Simulation summary

G0W0 from r2SCAN gives Ni<sub>7</sub>O<sub>8</sub> (Fm-3m, cubic) (gap: G0W0, wavelength: 589, thickness: 500) (remark: by VASP) a calculated band gap by G0W0 to which the spectrum is moved of 2.08 eV.
G0W0 from r2SCAN gives Cr2MoO6 (P42/mnm) (gap: G0W0, wavelength: 589, thickness: 500) (remark: by VASP) a calculated band gap by G0W0 to which the spectrum is moved of 1.19 eV.
G0W0 from r2SCAN predicts that DyTaN<sub>2</sub>Se (P3m1, trigonal) (remark: 4f levels left out) has a calculated band gap by G0W0 to which the spectrum is moved of 1.48 eV and a calculated band gap by G0W0 of 1.48 eV.
G0W0 from r2SCAN predicts that cotunnite-type zirconium dioxide (Pnma, orthorhombic) has a calculated band gap by G0W0 to which the spectrum is moved of 4.67 eV and a calculated band gap by G0W0 of 4.67 eV. Experiment gives ZrO2 (P21/c) a band gap of 5.5 eV.
G0W0 from r2SCAN gives DyTaN<sub>2</sub>S (P3m1, trigonal) (remark: 4f levels left out) a calculated band gap by G0W0 to which the spectrum is moved of 1.79 eV and a calculated band gap by G0W0 of 1.79 eV.